Computed values

Pb2SiC in Cm; r²SCAN; electronic DOS in a window of about ±0.2 eV centered on the Fermi energy 0.340 states/eV per atom
Mo2S3Se in P3m1, +1.5% biaxial strain in the (0001) plane; GFN1-xTB (tight binding) (remark: doubtful: it relaxed to a cell whose proportions differ from the given one's by over 8%); m$_{h}$* (harmonic average over directions) 1.209 m0; elastic strain energy 4.486 meV per atom; average in-plane stress (σ$_{xx}$ + σ$_{yy}$)/2 (tensile > 0) 2.545 GPa
Sn$_{2}$InTaO$_{6}$ in P4/mmm; GGA-PBE; crystallographic density D$_{x}$ 7.429 g/cm3; average nearest-neighbor distance ⟨d$_{NN}$⟩ 2.166 angstrom; lattice constant a 4.108 angstrom; c-axis lattice parameter 8.334 angstrom; average nearest-neighbor distance at the 6-coordinate In site 2.103 angstrom
orthorhombic tridymite (silicon dioxide) in C222$_{1}$; GGA-PBEsol; lattice constant a 5.001 angstrom; lattice parameter b 8.879 angstrom; c-axis lattice parameter 8.312 angstrom; crystallographic density D$_{x}$ 2.163 g/cm3; average nearest-neighbor distance ⟨d$_{NN}$⟩ 1.615 angstrom; minimum first-shell coordination distance d$_{min}$ of Si 1.610 angstrom; vs measured: a = 5.034, b = 8.755, c = 8.212 Å (diffraction, on the paper's own axes), density = 2.26 g/cm³ (α-tridymite)
Ru$_{3}$Co in Pmm2, constrained to the Ru$_{3}$Pt lattice; GGA-PBEsol; average nearest-neighbor distance ⟨d$_{NN}$⟩ 2.647 angstrom; average nearest-neighbor distance at the 12-coordinate Co site 2.679 angstrom
ZrSn$_{4}$S$_{8}$Se$_{2}$ in P3m1; PBE+D3(BJ); lattice constant a 3.695 angstrom; c-axis lattice parameter 29.16 angstrom; crystallographic density D$_{x}$ 4.723 g/cm3; average nearest-neighbor distance ⟨d$_{NN}$⟩ 2.600 angstrom; minimum first-shell coordination distance d$_{min}$ of Se 2.687 angstrom; distance from Se to its farthest first-shell neighbor 2.687 angstrom
NiCu$_{3}$ in Pm$\bar{3}$m; PET-OMAD-S (machine-learned potential); VRH shear modulus G 57.50 GPa; E$_{Hill}$ 154.6 GPa; elastic stiffness constant C$_{11}$ 202.2 GPa; elastic stiffness constant C$_{12}$ 147.1 GPa; elastic stiffness constant C$_{44}$ 93.57 GPa; Poisson's ratio ν$_{H}$ in the Hill approximation 0.344
Y2InN3 in Immm; HSE; calculated electronic band gap 2.32 eV